{"compound": "zinc-blende BeS", "space_group": "F-43m", "method": "optB86b-vdW", "atomic volume [A^3/atom]": 14}
{"compound": "Ti₂InC MAX phase", "method": "HSE06+D3", "atomic volume [A^3/atom]": 14}
{"compound": "monoclinic Tl₂CeP₂S₇", "space_group": "P2₁/c", "method": "SCAN", "atomic volume [A^3/atom]": 26, "lab value": "volume = 25.06 Å³/atom (175 K, diffraction)"}
{"compound": "hexagonal La₅Ge₃", "space_group": "P6₃/mcm", "method": "r2SCAN0", "atomic volume [A^3/atom]": 31}
{"compound": "monoclinic Li₂CO₃", "method": "PBE+D3", "atomic volume [A^3/atom]": 10, "lab value": "volume = 9.74 Å³/atom (diffraction)"}
{"compound": "Dy2S3", "space_group": "Pnma", "method": "MS2", "atomic volume [A^3/atom]": 21, "lab value": "volume = 21.38 Å³/atom (diffraction)"}
{"compound": "Cu2NiSn", "space_group": "Fm-3m", "method": "RPBE", "atomic volume [A^3/atom]": 14, "lab value": "volume = 13.26 Å³/atom (diffraction)"}
{"compound": "C14 TiCr2", "space_group": "P63/mmc", "method": "r2SCAN+rVV10", "atomic volume [A^3/atom]": 13, "lab value": "volume = 14.05 Å³/atom (diffraction)"}
{"compound": "AlV4S8", "space_group": "F-43m", "method": "PBE+D3", "atomic volume [A^3/atom]": 17}
{"compound": "hexagonal Sc₃In", "space_group": "P6₃/mmc", "method": "r2SCAN+D4", "atomic volume [A^3/atom]": 23, "lab value": "volume = 23.13 Å³/atom (diffraction)"}
{"compound": "pyrochlore Yb₂Ti₂O₇", "method": "DFT (LDA)", "atomic volume [A^3/atom]": 11, "lab value": "volume = 11.68 Å³/atom (diffraction)"}
{"compound": "orthorhombic Sm₄GaSbS₉", "space_group": "Aea2", "method": "RPBE", "atomic volume [A^3/atom]": 24, "lab value": "volume = 22.52 Å³/atom (293 K, diffraction)"}
{"compound": "rock-salt KH", "method": "PET-MAD (a learned potential that was trained on r2SCAN), at its own relaxed structure and not DFT's", "atomic volume [A^3/atom]": 22, "lab value": "volume = 23.15 Å³/atom (diffraction)"}
{"compound": "SiS2-type BeCl₂", "method": "RPBE", "remark": "it relaxed far from the starting structure", "atomic volume [A^3/atom]": 34, "lab value": "volume = 22.58 Å³/atom (diffraction)"}
{"compound": "cristobalite-type BPO4", "space_group": "I-4", "method": "hybrid DFT (HSE06)", "atomic volume [A^3/atom]": 11, "lab value": "volume = 10.38 Å³/atom (diffraction)"}
{"compound": "rock-salt MnO", "space_group": "Fm-3m", "method": "PBE0", "atomic volume [A^3/atom]": 11, "lab value": "volume = 10.98 Å³/atom (diffraction)"}